{"compound": "Al2S3", "space_group": "#44", "method": "DFT-HSE06", "calculated Eg [eV]": 2.95, "measured": "Al2S3 (wurtzite): band gap = 4.1 eV (298 K)"}
{"compound": "Fe3B2", "space_group": "#127", "method": "DFT-r2SCAN", "maximum magnetic moment on an individual atom [Bohr magnetons]": 2.68, "magnetic polarization J [T]": 1.90, "modulus of the electron spin polarization P(EF) [%]": 32, "ferromagnetic stabilization energy relative to the lowest competing magnetic order [meV per magnetic atom]": 126}
{"compound": "CuV3O8", "space_group": "#2", "method": "r2SCAN+U", "enthalpy of formation [eV per atom]": -2.09}
{"compound": "In2AsP", "space_group": "P-4m2", "method": "DFT-r2SCAN", "volume per atom [A^3/atom]": 27.1}
{"compound": "ZnIn2SnO6", "space_group": "#146", "method": "DFT-r2SCAN", "volume per atom [A^3/atom]": 12.1}
{"compound": "Mn5Co6Ge", "space_group": "#71", "system": "double counting: fixed, kelvin: 600", "method": "r2SCAN+DMFT at 600 K with a fixed double counting, paramagnetic", "calculated paramagnetic-phase band gap from dynamical mean-field theory [eV]": 0.0, "DMFT long-time local moment along one axis in the paramagnetic state, maximum over sites [Bohr magnetons]": 3.25, "largest unscreened (instantaneous) local moment along one axis within DMFT [Bohr magnetons]": 3.48}
{"compound": "AgZnInTe3(010) surface", "space_group": "#8", "method": "r2SCAN+rVV10", "surface energy σ [J/m2]": 0.39}
{"compound": "Ni3P", "space_group": "#82", "method": "DFT-r2SCAN", "bulk modulus B0 [GPa]": 221, "measured": "bulk modulus = 195 GPa (schreibersite, 298 K, isothermal, 3rd-order Birch-Murnaghan fit, powder and single-crystal data combined, synchrotron XRD compression)"}
{"compound": "SrCaGe(001) surface", "space_group": "#62", "method": "DFT-r2SCAN", "surface energy σ [J/m2]": 0.69}
{"compound": "Ta3Pd7Au2(001) surface", "space_group": "#139", "system": "alternative termination", "method": "DFT-r2SCAN", "surface energy σ [J/m2]": 2.04}
{"compound": "ZnGa2GeN4", "space_group": "#121", "method": "DFT-HSE06", "calculated smallest valence-to-conduction band separation at the same k-point [eV]": 2.99, "calculated energy gap including spin-orbit interaction [eV]": 2.99, "measured": "ZnGa2GeN4 (alloy, P63mc): band gap = 3.02 eV"}
{"compound": "Ba2NiUO6", "space_group": "#225", "method": "the RPA on the spins' coupling (on r2SCAN+U's orbitals)", "remark": "too small to rank the orders", "RPA energy gain of ferromagnetic over antiparallel alignment [meV per magnetic atom]": 2}
{"compound": "B20 MnSi", "system": "double counting: fixed, bands: r2scan, kelvin: 300", "method": "r2SCAN+DMFT at 300 K with a fixed double counting, paramagnetic", "calculated paramagnetic-phase band gap from dynamical mean-field theory [eV]": 0.0, "DMFT long-time local moment along one axis in the paramagnetic state, maximum over sites [Bohr magnetons]": 0.43, "largest unscreened (instantaneous) local moment along one axis within DMFT [Bohr magnetons]": 1.93, "measured": "band gap = 0 eV (a metal, no gap)"}
{"compound": "rock-salt BaTe", "space_group": "Fm-3m", "method": "DFT-HSE06", "calculated Eg [eV]": 2.34}
{"compound": "Heusler Pd2TiAl", "method": "DFT-r2SCAN", "volume per atom [A^3/atom]": 15.0}
{"compound": "Ba2O(SO4)", "space_group": "#12", "method": "DFT-r2SCAN", "volume per atom [A^3/atom]": 17.7}
{"compound": "rhombohedral YOF", "space_group": "R-3m", "method": "G₀W₀@r2SCAN", "lowest direct r2SCAN+G0W0 bandgap [eV]": 7.62, "smallest vertical gap minus band gap by single-shot GW on r2SCAN orbitals [eV]": 0.00, "measured": "band gap = 7.2 eV (powder)"}
{"compound": "HgCd4Te5(11-26) surface", "space_group": "#160", "method": "r2SCAN+rVV10", "remark": "perhaps lowered by a distortion", "surface energy σ [J/m2]": 0.47}
{"compound": "ZnAlAsSe", "space_group": "#160", "method": "DFT-r2SCAN", "bulk modulus B0 [GPa]": 70}
{"compound": "NaSi2N3", "space_group": "#36", "method": "r2SCAN+rVV10", "volume per atom [A^3/atom]": 10.5, "measured": "volume = 10.59 Å³/atom (293 K, diffraction)"}
{"compound": "Mn5Ir", "space_group": "#65", "method": "DFT-r2SCAN", "G [GPa]": 78, "E-modulus [GPa]": 188}
{"compound": "hexagonal Laves phase TaFe2", "method": "r2SCAN+DMFT at 600 K with a fixed double counting", "magnetic-ion PDOS normalized to the total DOS at the poorer DMFT gap edge (0 when the gap is absent or determined by a wide band) [%]": 0.00}
{"compound": "SrBiMnFeO6", "space_group": "R3", "method": "DFT-HSE06", "calculated Eg [eV]": 2.95}
{"compound": "Cu3Ga3Te4Se2", "space_group": "#5", "method": "a photovoltaic cell's simulation (drift-diffusion, with HSE06's gap and AMSET on r2SCAN's bands)", "η_cell under lamp irradiation [%]": 11.9, "FF (lamp illumination) [%]": 66, "short-circuit photocurrent normalised to incident optical power from the lamp [mA/W]": 450, "Voc under lamp light [V]": 0.40}